C20H8S2 (P21/c): calculated and measured properties

### Volume
| source | value | notes |
|---|---|---|
| measured | 10.75 Å³/atom | 173 K, diffraction |
| rVV10 | 10.49 Å³/atom | calculated |
| HSE06+D3(BJ) | 10.51 Å³/atom | calculated |
| SevenNet-0+D3(BJ) (machine-learned potential) | 10.09 Å³/atom | calculated |
| r2SCAN+D3(BJ)-ATM | 10.63 Å³/atom | calculated |
| HSE06+D3 | 10.92 Å³/atom | calculated |
| PET-OMAD-S+D3(BJ) (machine-learned potential) | 10 Å³/atom | calculated |
| r2SCAN+D3(BJ) | 10.49 Å³/atom | calculated |
| r2SCAN+rVV10 | 10.42 Å³/atom | calculated |